First-principles data

1. tantalum(V) oxide (Ta2O5) (C2/m), initial structure: C2/m: GGA-PBEsol calculated lowest direct bandgap 3.298 eV; vs lab value: Ta2O5 (Amm2): band gap = 4.0 eV (powder, diffuse reflectance)
2. platinum diphosphide (PtP2) (C2/c): GGA-PBEsol volumetric mass density 8.635 g/cm^3, mean nearest-neighbour distance 2.252 Å, a-axis length 6.912 Å, b-axis lattice constant 5.828 Å, cell parameter along the c axis 5.815 Å, lattice angle β of the conventional cell 122.4 degrees; vs lab value: PtP2 (Pa-3): density = 9.238 g/cm³ (300 K)